| Crystal | Symmetry | System | experimental value | Theory | Result |
|---|---|---|---|---|---|
| rock-salt GdN | - | - | GdN (Fm-3m): ordered moment 7 μB (film, 79.4 nm, for Gd, SQUID saturation magnetisation) | r²SCAN+rVV10 | spin magnetic moment μ_S on the gadolinium atom 6.92 μB |
| PrNi5 | P6/mmm | - | Debye temperature 230 K (hexagonal) | AM05 | longitudinal sound speed c_l 5.32 km s⁻¹; transverse elastic wave velocity 2.82 km s⁻¹; Debye characteristic temperature 393 K |
| rock-salt RbH | - | - | band gap 4.91 eV (powder, optical transmission) | HSE06 hybrid DFT | calculated E_g (direct) 3.90 eV |
| rock-salt LiBr | - | single point on the r2SCAN geometry | band gap 7.6 eV | an optimally tuned hybrid with spin-orbit coupling | calculated band gap 7.77 eV |